First-principles data

When GaZn (P4/mmm, tetragonal) (in the unit cell of AgZn) is calculated with GGA-PBE, the near-Fermi-level density of states (DOS, window half-width ≈ 0.2 eV) is 0.340 states/eV per atom and the Fermi-surface average of vF is 15.81 10⁵ m/s.
We ran GGA-PBE on MoCrB8 (C2/m, monoclinic) and found that its ΔHf is -0.22 eV per atom.
We ran r2SCAN meta-GGA on skutterudite IrSb3 (uniaxial strain ε = -0.8% along [111]) and found that its E_strain is 0.776 meV per atom and its uniaxial stress (tension positive) is -1.225 GPa.
We ran PET-OMAD-S+D3(BJ) (machine-learned potential) on W4S3Se4Te (Cm, monoclinic) (uniaxial strain ε = +1.6% along [010]) and found that its E_strain is 2.821 meV per atom and its uniaxial stress (tension positive) is 3.073 GPa.
We ran rev-vdW-DF2 on WMoSe3Te (P3m1, trigonal) (uniaxial strain ε = -4.5% along [1-100]) and found that its mean transverse strain ε_trans is 0.953 %.
We ran GGA-PBEsol on ordered TiSi0.5Ge0.5 (Pmmm, orthorhombic) (uniaxial strain ε = -2% along [001]) and found that its near-Fermi-level density of states (DOS, window half-width ≈ 0.2 eV) is 0.583 states/eV per atom, its E_strain is 1.216 meV per atom and its uniaxial stress (tension positive) is -1.172 GPa.
When HfSnS4 (P3m1, trigonal) (+2% (0001) biaxial strain) is calculated with PBE0, the theoretical VBM–CBM gap is 2.50 eV.
When In3AlGa2P6 (P31m) is calculated with r2SCAN meta-GGA, the lowest zone-center optical phonon frequency (negative if imaginary) is 68.74 cm^-1.
We ran DFT-LDA on PbMgSe2 (R3m, rhombohedral) and found that its theoretical VBM–CBM gap is 1.19 eV.
When zinc-blende GaN (F-43m, cubic) (uniaxial strain ε = +1.5% along [111]) is calculated with GGA-PBEsol, the theoretical VBM–CBM gap is 1.62 eV. Experiment gives unstrained GaN (zincblende, F-43m) a band gap of 3.3 eV (extrapolated to 0 K).
We ran revPBE+D3 on InAl5P6 (P3m1, trigonal) (in the unit cell of InAl5As6) and found that its theoretical min. direct gap is 1.609 eV.
We ran GGA-PBEsol on diamond cubic Si and found that its mean atomic volume is 20.0 Å^3/atom. Measurements on it find a volume of 20.02 Å³/atom (298 K, diffraction).
When InNiPdSn (P3m1) (on the lattice of AgNiPdSn) is calculated with r2SCAN meta-GGA, the near-Fermi-level density of states (DOS, window half-width ≈ 0.2 eV) is 0.550 states/eV per atom and the Fermi-surface average of vF is 5.030 10⁵ m/s.
We ran PBE+D3(BJ) on Al2NP (R3m, rhombohedral) (uniaxial [11-20] strain of +1%, laterally clamped) and found that its E_strain is 0.798 meV per atom and its uniaxial stress (tension positive) is 1.851 GPa.
When Mg (Fm-3m) is calculated with GGA-PBE, the second-order elastic constant C44 is 23.67 GPa, the Voigt-Reuss-Hill Poisson ratio ν_VRH is 0.316, the polycrystalline longitudinal sound velocity is 5.644 km/s, the transverse sound velocity vt of the polycrystalline aggregate is 2.929 km/s and the elastic Debye temperature θD is 343.0 K. In experiments on Mg (P63/mmc), the Poisson's ratio is 0.29 (polycrystal, 295 K), the longitudinal speed of sound is 5.8 km/s, the transverse speed of sound is 3.15 km/s (ultrasonic) and the Debye temperature is 400 K (low-temperature value).
When TlGaTeSe (Ima2, orthorhombic) is calculated with GGA-PBEsol, the mean atomic volume is 27.5 Å^3/atom.
When WMoS3Se (P3m1, trigonal) is calculated with PBE+D3(BJ), the compression modulus is 62 GPa.
When TiCoIrAl (Pmmm) is calculated with revPBE (remark: without LO-TO splitting), the ω_max(Γ) is 361 cm^-1.
We ran GW (G₀W₀@PBE) on B1 BaSe (uniaxial [111] strain of +3.6%, laterally clamped) and found that its theoretical VBM–CBM gap is 3.13 eV. In the lab, unstrained BaSe (NaCl structure, Fm-3m) shows a band gap of 3.42 eV (2 K, indirect, X-Gamma).
We ran AM05+U on enargite-type Cu3PS4 and found that its theoretical min. direct gap is 1.548 eV.
We ran PET-OMAD-S+D3(BJ) (machine-learned potential) on YIn4N5 (I4/m) and found that its lowest zone-center optical phonon frequency (negative if imaginary) is 138.2 cm^-1.
When MnHg2Pb2 (Fmmm) is calculated with GGA-PBEsol (remark: doubtful), the c is 8.896 angstrom.
When Zr5AgSn3 (P63/mcm) is calculated with SevenNet-l3i5 (machine-learned potential), the second-order elastic constant C44 is 30.89 GPa, the Voigt-Reuss-Hill Poisson ratio ν_VRH is 0.333, the polycrystalline longitudinal sound velocity is 4.559 km/s, the transverse sound velocity vt of the polycrystalline aggregate is 2.283 km/s and the elastic Debye temperature θD is 271.9 K.
When ordered NiGe0.25Si0.75 (Pm, monoclinic) is calculated with PET-OMat-S (machine-learned potential), the G_VRH is 59.24 GPa and the Young's modulus E in the Hill approximation is 157.7 GPa.
When ordered Ga0.75Al0.25N (Pm, monoclinic) (-1% (001) biaxial strain) is calculated with GGA-PBEsol, the E_strain is 2.806 meV per atom and the direction-averaged in-plane stress σip (positive for tension) is -4.023 GPa.
When Co3PdGe4 (Pm, monoclinic) is calculated with PET-OMat-S (machine-learned potential) (remark: without LO-TO splitting), the ω_max(Γ) is 291 cm^-1.
We ran GGA-PBE on AlIn2Ga3As6 (Cm) (+1.2% shear strain between [001] and [010]) and found that its E_strain is 0.385 meV per atom and its shearing stress is 0.425 GPa.
We ran PBE+D3(BJ) on Sb2Te2S (R3m, rhombohedral) and found that its mean atomic volume is 28.4 Å^3/atom.
We ran GGA-PBEsol on ordered AlAs0.5Sb0.5 (P3m1, trigonal) and found that its theoretical min. direct gap is 0.503 eV.
When B3N2P (Imm2, orthorhombic) is calculated with GW (G₀W₀@PBE), the theoretical min. direct gap is 1.766 eV.
When CsKCa2As2 (Pmmm, orthorhombic) is calculated with DFT-LDA (remark: without LO-TO splitting), the ω_max(Γ) is 215 cm^-1.
When HfTa4C5 (Immm, orthorhombic) is calculated with GGA-PBEsol (remark: doubtful: it includes the strain energy of another functional's geometry), the ΔHf is -0.76 eV per atom.